Simulation summary

Crystal	Space group	Case	Method	Mean atomic volume [Å3/atom]	lab value
HfCr₅Ga₂	P4̄m2, No. 115	-	HSE12s	13.1	-
TiIrAl4	Cmmm	-	DFT-LDA	17.8	-
ordered Sr₀.₇₅Ca₀.₂₅O	Pm3̄m, No. 221	-	DFT (r2SCAN)	16.4	-
WPd₄	I4/m, No. 87	-	SevenNet-0 (machine-learned potential)	15.3	-
NiAs-type titanium monosulphide	-	-	DFT (r2SCAN)	14.8	volume = 15.18 Å³/atom (diffraction)
magnesium molybdate	P2₁/c, No. 14	-	DFT (PBEsol)	26.8	MgMoO4 (C2/m): volume = 13.23 Å³/atom (293 K, diffraction)
Ba₂Sr₃Pd	C2/m, No. 12	-	DFT (r2SCAN)	51.1	-
ordered Sn₀.₂₅Si₀.₇₅	Cm, No. 8	(001)-plane biaxial strain: -1.5%	r2SCAN-L	22.8	-